Computed values

| crystal | space group | case | theory | result | observed |
|---|---|---|---|---|---|
| Cu | - | biaxially strained by -0.8% in the (001) plane | GFN1-xTB (tight binding) | average volume per atom 14 Å³/atom | unstrained Cu (Fm-3m): volume = 11.58 Å³/atom (diffraction) |
| TaMo3 | Fm-3m | - | PET-OMAD-S (machine-learned potential) | B_0 242 GPa | - |